DFT results

Within PBE, Ca₂HfVO₆ in P4/mmm, tetragonal (remark: doubtful: it includes the strain energy of another functional's geometry) is found to have a formation energy of -2.9 eV per atom.
Ca2YTaF12 in C222 was studied in LDA, where its formation energy equals -4.1 eV per atom.
ordered BiSbSe₁.₅Te₁.₅ in Cm, monoclinic was studied in PBEsol+D3(BJ) (remark: doubtful: it includes the strain energy of another functional's geometry), where its formation energy equals -0.2 eV per atom.
Within PBE, Sr2HfPbO6 in I4/m (remark: doubtful: it includes the strain energy of another functional's geometry) is found to have a formation energy of -2.5 eV per atom.
Within PBE, CdAs2O6 in P-31m is found to have a formation energy of -1.2 eV per atom.
Within PBE, ordered PbHf₀.₅Zr₀.₅O₃ in R3m, rhombohedral (remark: doubtful: it includes the strain energy of another functional's geometry) is found to have a formation energy of -2.5 eV per atom.
B1 RbF was studied in SevenNet-0 (machine-learned potential), where its formation energy equals -2.7 eV per atom. When it is measured, the formation enthalpy is -558 kJ/mol (298 K, thermochemical tables).
Within PET-OMat-S (machine-learned potential), Ru₃Pt in Immm, orthorhombic is found to have a formation energy of 0.4 eV per atom.
BaGa2ZrO6 in R32 was studied in PBE (remark: doubtful: it includes the strain energy of another functional's geometry), where its formation energy equals -2.2 eV per atom.
ordered Cd₀.₂₅Mg₀.₇₅Se₀.₂₅Te₀.₇₅ in Pmm2, orthorhombic was studied in MACE-MPA-0 (machine-learned potential), where its formation energy equals -0.9 eV per atom.
SnGePb14 in P-4m2 was studied in PBEsol, where its formation energy equals 0.3 eV per atom.
PtOSe in P3m1, trigonal was studied in PBEsol (remark: doubtful: it includes the strain energy of another functional's geometry), where its formation energy equals -0.3 eV per atom.
Within PET-OMat-S (machine-learned potential), Co3Ni2Si10 in Immm is found to have a formation energy of -0.4 eV per atom.
AuBeSb in P63mc was studied in PBEsol, where its formation energy equals 0.0 eV per atom.
Within LDA, CuSnO3 in R-3 (remark: doubtful: it includes the strain energy of another functional's geometry) is found to have a formation energy of -1.3 eV per atom.
Within MACE-MPA-0 (machine-learned potential), Ti2ZrC3 in I4/mmm is found to have a formation energy of -0.8 eV per atom.
In₅NAs₄ in I4̄m2, tetragonal was studied in PBEsol, where its formation energy equals -0.1 eV per atom.
rhombohedral Sb₂Se₃ was studied in vdW-DF-cx, where its formation energy equals -0.3 eV per atom. In experiments on Sb2Se3 (Pnma), the formation enthalpy is -0.265 eV per atom (at 298.15 K, by direct synthesis calorimetry).
In₂BiSbTe₄ in C2/m, monoclinic was studied in PBEsol, where its formation energy equals -0.2 eV per atom.
Within PBE+D3(BJ), PtSTe in R3m, rhombohedral is found to have a formation energy of -0.1 eV per atom.
Within rev-vdW-DF2, ordered CdSe₀.₇₅Te₀.₂₅ in P4/mmm, tetragonal is found to have a formation energy of -0.4 eV per atom.
Within PBE, Cd₂AlNbS₆ in R3, rhombohedral is found to have a formation energy of -0.7 eV per atom.
Within PBE, a freestanding sheet of SnSeTe is found to have a formation energy of 0.0 eV per atom.
Within PBEsol, ZrS₂ in Fm3̄m, cubic is found to have a formation energy of -1.4 eV per atom. Experimentally, ZrS2 (P-3m1) has a formation enthalpy of -135.3 kcal/mol (298 K).